La₃Zn₂ (space group #139); HSE06; V/N 30 Å^3/atom
Ti₄AuAsN₂ (space group #187); r2SCAN; V/N 13 Å^3/atom
ScGaAl₂N₄ (space group #6), P = 16 GPa; PBEsol; V/N 11 Å^3/atom
InAl₃P₃Sb (space group #25), -3% (001) biaxial strain; PBEsol; V/N 23 Å^3/atom
Y3Cu2PdIn3 (space group P-62m); r2SCAN; V/N 21 Å^3/atom
YLuSbTe (space group #12); HSE06; V/N 29 Å^3/atom
In₂SnCl₂Br₂ (space group #12); LDA; V/N 29 Å^3/atom
Au₂TiAl (space group #123); HISS; V/N 17 Å^3/atom
Ta₂O₅ (space group #65), P = 4.5 GPa; r2SCAN; V/N 14 Å^3/atom [lab value: Ta2O5 (Pmmm) at ambient pressure: volume 12.73 Å³/atom (diffraction)]
Sn4GeTe5 (space group R-3m); r2SCAN; V/N 31 Å^3/atom
BaZn3Al (space group I4mm); HSE06; V/N 23 Å^3/atom
ZrAgAl (space group #187), -1.5% uniaxial strain parallel to [0001]; MACE-MPA-0 (machine-learned potential); V/N 19 Å^3/atom